Computed values

NaNbO2 [P63/mmc]; DD-r2SCANH with spin-orbit coupling; theoretical Eg 2.44 eV
Ag5Zn4Al [P4/mmm]; r2SCAN; theoretical Eg 0.00 eV
Tl2O3 [Ia-3]; r2SCAN+rVV10; theoretical Eg 0.00 eV; vs lab value: band gap 1.4 eV (degenerate n-type)
Cd₂Mg₂Te₃Se [C2]; G0W0 with spin-orbit coupling; theoretical Eg 2.62 eV
W₇Ti [Im3̄m]; r2SCAN; theoretical Eg 0.00 eV
Ti₄InN₃ [P6₃/mmc]; r2SCAN; theoretical Eg 0.00 eV
GaCd₂CuTe₄ [I4̄2m]; HSE06; theoretical Eg 1.33 eV
Sb₂SeS₂ [Pnma], start: r²SCAN; GW (G0W0 from r2SCAN); theoretical Eg 0.35 eV; vs lab value: Sb2SeS2 (alloy, Pnma): band gap 1.42 eV (film, optical transmission)
Gd₂Ba₃O₇ [I4/mmm]; r2SCAN; theoretical Eg 0.00 eV
MoTiN₂ [P2₁/m]; r2SCAN; theoretical Eg 0.00 eV
SnBeCu₂S₄ [I4̄2m]; HSE06; theoretical Eg 1.16 eV
InO₂H [Pmn2₁]; HSE06+D3; theoretical Eg 3.71 eV; vs lab value: optical gap 3.7 eV (at an unstated temperature, by diffuse reflectance, on a powder)
langasite-type NbGa₃Ca₃Si₂O₁₄; HSE06; theoretical Eg 5.41 eV
Cu₄BaS₄ [P3̄m1]; HSE06; theoretical Eg 0.00 eV
TlAcO3 [P21/m]; HSE06; theoretical Eg 2.49 eV
SnFeAg₂Te₄ [I4̄2m]; HSE06; theoretical Eg 0.59 eV